Within MACE-MPA-0 (machine-learned potential), monoclinic La₂CoRu₂Ni in No. 12 is found to have a volume of 17.9 Å³/atom. hexagonal WSi₂ (-1% uniaxial strain along [0001]) was studied in GGA-PBEsol, where its volume equals 13.3 Å³/atom. In experiments on unstrained WSi2 (I4/mmm), the volume is 13.48 Å³/atom (diffraction).